Calculations on CrZn2S4 [Aem2] with BEEF-vdW yield a net magnetic moment of 0.29 μB/atom.
Calculations on PbAl4 [P-3m1] with DFT-PBEsol yield a bulk modulus of 62 GPa.
Calculations on ordered YSe0.25S0.75 [Cmmm] with PET-OMAD-S (machine-learned potential) yield a lowest optical phonon at the zone centre (negative if imaginary) of 84.41 cm⁻¹.
Calculations on Mn2VSi [P4/mmm] with WC yield a volume of 11.2 Å³/atom.
Calculations on C4H5N3Te [P-1] with HSE06+D3(BJ) yield a bulk modulus of 13 GPa.
With SOGGA11, we obtain for GeSi11 [P31m] a volume of 20.1 Å³/atom.
Calculations on InV3 [P4/mmm] with vdW-DF2 yield a bulk modulus of 117 GPa.
Calculations on C6HBr2N3O6 [C2] (at 4.5 GPa) with PET-MAD-S 1.6+D3(BJ) (machine-learned potential) yield a lowest optical phonon at the zone centre (negative if imaginary) of 46.41 cm⁻¹.
Calculations on C5H8BrIN2OSe [P-1] with rVV10 yield a volume of 13.2 Å³/atom.
With DFT-PBEsol, we obtain for ZrHf5S3 [R3] an elastic constant C33 of 217.3 GPa, an elastic constant C44 of 95.43 GPa, a Poisson's ratio (Hill average) of 0.317, a longitudinal speed of sound in a polycrystal of 4.587 km/s, a transverse speed of sound in a polycrystal of 2.373 km/s and an elastic Debye temperature of 296.7 K.
Calculations on VTaSi2As2 [P4mm] with DFT (LDA) yield a volume of 14.6 Å³/atom.
With MACE-MPA-0 (machine-learned potential), we obtain for IrLu3O6 [R-3] a bulk modulus of 155 GPa.
With DFT-HSE06, we obtain for Pt3PdSi4 [Pm] a density of states within about 0.4 eV of the Fermi level of 0.205 states/eV per atom.
With RPA@r²SCAN, we obtain for Ti2N2Se [P-3m1] a formation energy of -1.31 eV/atom.
With DFT-PBEsol, we obtain for Zn4Mg3Se7 [R3m] a bulk modulus of 56 GPa.
Calculations on AgRu4MoNb2 [P4/mmm] (-3% isotropic strain within the (001) plane) with rSCAN yield a density of states within about 0.2 eV of the Fermi level of 0.799 states/eV per atom.
Calculations on Hf3Zr3PtNi [R3] with PET-OMat-S (machine-learned potential) yield a bulk modulus of 118 GPa.
With DFT-r2SCAN, we obtain for PtKF3 [Pm-3m] a calculated band gap of 0.00 eV.
Calculations on In2CO [R-3m] (+1.6% biaxial strain in the (0001) plane, other dimensions held) with DFT-r2SCAN yield a calculated band gap of 0.00 eV.
With DFT-HSE06, we obtain for Ta2O5 (tantala) [C2/m] (+2.4% uniaxial strain parallel to [100]) a calculated smallest direct gap of 4.784 eV. Experiment gives unstrained Ta2O5 (Amm2) a band gap of 4.0 eV (powder, diffuse reflectance).
With rev-vdW-DF2, we obtain for SnGeP4Te8 [C2/m] (lattice parameters set to SnGeAs4Te8 values) (remark: doubtful: the gap is so narrow that the bands may be crossed or inverted) a calculated smallest direct gap of 0.111 eV.
Calculations on SnAl4Pt [P4/mmm] with r²SCAN+SOC yield a volume of 19.7 Å³/atom.
Calculations on SnWS2Se2 [P-3m1] with vdW-DF (remark: doubtful: it includes the strain energy of another functional's geometry) yield a formation energy of -0.29 eV/atom.
With PBEsol+SOC, we obtain for PbLu [I4_1/amd] a density of states within about 0.2 eV of the Fermi level of 0.332 states/eV per atom.
Calculations on Fe9Mo3Co2 [Amm2] with DFT-PBEsol yield a calculated band gap of 0.00 eV.
With DFT-r2SCAN, we obtain for BiCoRh2 [I4/mmm] (moments aligned ↑↑↓) a net magnetic moment of 0.18 μB/atom.
Calculations on ScNi2Sb [Fm-3m] with vdW-DF-C09 (remark: doubtful: it includes the strain energy of another functional's geometry) yield a formation energy of -0.54 eV/atom.
Calculations on Pt2ZrSe5Te [Cm] with BEEF-vdW yield a hole mass (harmonic mean over directions) of 0.744 m_e.
With DFT-r2SCAN, we obtain for RhNi2Cr [P4/mmm] (remark: doubtful) a density of states within about 0.2 eV of the Fermi level of 1.130 states/eV per atom, a mean Fermi velocity of 2.658 10⁵ m/s, a spin polarisation near the Fermi level of 75.47 % and a largest spin moment on one atom of 2.848 μB.
Calculations on MoGe2 [P6222] with DFT-HSE06 yield a shear modulus (Hill average) of 128.1 GPa, a Young's modulus (Hill average) of 313.6 GPa, an elastic constant C11 of 346.6 GPa, an elastic constant C12 of 72.05 GPa, an elastic constant C13 of 120.6 GPa and an elastic constant C33 of 396.6 GPa.
Calculations on Zn3NiGd2 [Pmm2] (+0.75% uniaxial strain parallel to [010]) with DFT-PBEsol yield a density of states within about 0.2 eV of the Fermi level of 0.791 states/eV per atom, a spin polarisation near the Fermi level of 0.79 %, a largest spin moment on one atom of 6.840 μB, an energy relative to the unstrained cell of 0.228 meV/atom and a uniaxial stress, positive in tension of 0.684 GPa.
With DFT-HSE06, we obtain for Sc5FeAg4 [P4/mmm] a density of states within about 0.2 eV of the Fermi level of 0.527 states/eV per atom.